- Cs2PdI6 (cesium palladium iodide) (I4/mmm, No. 139), spin-paired calculation: r2SCAN+rVV10 volume 40.2 Å3/atom
- ZrNi4P2 (zirconium nickel phosphide) (P42/mnm, No. 136): r2SCAN crystal density 7.64 g/cm³, energy above the convex hull of competing phases -20 meV/atom, atomisation energy per atom 5.29 eV atom⁻¹, Fermi-level density of states 0.82 per eV per atom
- Ba2FeUO6 (Fm-3m): PBE magnetization M 0.48 μB/atom
- Na2ZnSi2O6 (Fdd2, No. 43): r2SCAN ΔEf -2.55 eV atom⁻¹
- Ti4MoAl4 (P2/m): r2SCAN ΔEf -0.39 eV atom⁻¹
- MgFe2CrO6 (magnesium iron chromium oxide) (Pna21, No. 33): r2SCAN calculated Eg^dir 0.68 eV
- Rb4AuCl5 (rubidium gold chloride) (C2/m, No. 12): r2SCAN+rVV10 ΔEf -1.88 eV atom⁻¹
- ErIr3B2 (erbium iridium boride) (P6/mmm, No. 191): PBE ΔEf -0.68 eV atom⁻¹
- BeIn2S4 (beryllium indium sulfide) (I-42m, No. 121): r2SCAN ΔEf -0.88 eV atom⁻¹
- intermetallic MnGa2 (P4/mmm, No. 123): PBE ΔEf -0.12 eV atom⁻¹
- intermetallic ZrNb4 (P4/nmm, No. 129): r2SCAN+rVV10 magnetization M 0.00 μB/atom
- KAgSe (P4/nmm): AFQMC on cohesion (with the RPA's size correction) AFQMC cohesive energy 2.87 eV atom⁻¹, correlation fraction of the cohesive energy (E_coh^corr/E_coh) 44 %
- powellite (CaMoO4): PBEsol volume 12.8 Å3/atom [experiment: volume = 12.98 Å³/atom (diffraction)]
- intermetallic V2Pt3 (I4/mmm, No. 139): r2SCAN+D4 ΔEf -0.60 eV atom⁻¹
- Na2H2S3O10F2 (C2, No. 5): r2SCAN electronic part of the relative permittivity at the r²SCAN level 1.93
- RbCuThTe3 (Cmcm): r2SCAN+rVV10 ΔEf -1.16 eV atom⁻¹
- Cs2RhTlH6 (cesium rhodium thallium hydride) (Fm-3m, No. 225): r2SCAN volume 16.8 Å3/atom
- Rb2LiAlF6 (rubidium lithium aluminum fluoride) (P4/mmm, No. 123): r2SCAN0 volume 13.5 Å3/atom
- B2 SnTe: HSEsol ΔEf -0.02 eV atom⁻¹ [experiment: SnTe (Fm-3m): formation enthalpy = -60.67 kJ/mol (298 K, mass spectrometry of the vapour)]
- HfRe2B2C (P4/mmm, No. 123): r2SCAN magnetization M 0.00 μB/atom
- LaTaO4 (I41/a): r2SCAN volume 14.2 Å3/atom [experiment: LaTaO4 (Cmc21): volume = 13.63 Å³/atom (diffraction)]
- Ge3N4 (P3m1, No. 156): r2SCAN magnetization M 0.00 μB/atom
- Sn2(PO4)Cl (Ama2, No. 40): r2SCAN+rVV10 modulus of elasticity in shear 23 GPa, elastic modulus (E) 57 GPa
- PtO2 (platinum oxide) (Pa-3, No. 205): HSE06+D3 ΔEf -0.41 eV atom⁻¹ [experiment: PtO2 (phase not stated): formation enthalpy = -133.3 kJ/mol]
- NaMoSi2O6 (I4/m, No. 87): r2SCAN ΔEf -2.57 eV atom⁻¹
- LiCu3BrCl3 (R3m, No. 160): r2SCAN+rVV10 magnetization M 0.00 μB/atom
- EuB2OF6 (P1, No. 1): r2SCAN+rVV10 ΔEf -3.36 eV atom⁻¹
- Na4CoO3 (Cc): r2SCAN ΔEf -1.39 eV atom⁻¹
- BaLu2S4 (barium lutetium sulfide) (Cmcm, No. 63): r2SCAN+rVV10 first-step mass loss due to S release 5.2 %
- KInTe2 (potassium indium telluride) (I4/mcm, No. 140): HSE06 volume 35.4 Å3/atom [experiment: volume = 33.78 Å³/atom (296 K, diffraction)]
- ordered Zr2.5Ti0.5O (C2, No. 5): r2SCAN volume 17.2 Å3/atom
- Cu4Be3B3S10 (C2): PBE ΔEf -0.53 eV atom⁻¹